Calculated properties

compound	space group	system	method	average volume per atom [Å³ per atom]	measured
molybdenum(III) chloride	Pm-3m	-	PET-OMAD-S (machine-learned potential)	26.3	MoCl3 (C2/c): volume 22.32 Å³/atom (diffraction)
intermetallic Nb8Fe	I4/mmm	-	GGA-PBEsol	16.6	-
Ni3P-type Ta3Ge	-	+3% biaxial strain parallel to (001)	GGA-PBEsol	17.7	-
sodium lutetium telluride (NaLuTe2)	P6_3/mmc	-	PET-OMAD-S (machine-learned potential)	30.5	-
intermetallic MoPt2	Immm	12 GPa	TM	14.4	MoPt2 (Immm) at ambient pressure: volume 14.77 Å³/atom (diffraction)
La2Si2O7	C2/m	-	SevenNet-l3i5+D3(BJ) (machine-learned potential)	14.7	La2Si2O7 (P-1): volume 13.17 Å³/atom (diffraction)
La4PtCu2Pd	Pmm2	-	HSE12s	26.1	-
CdHg2ZnTe4	P-4m2	-	GGA-PBEsol	32.7	-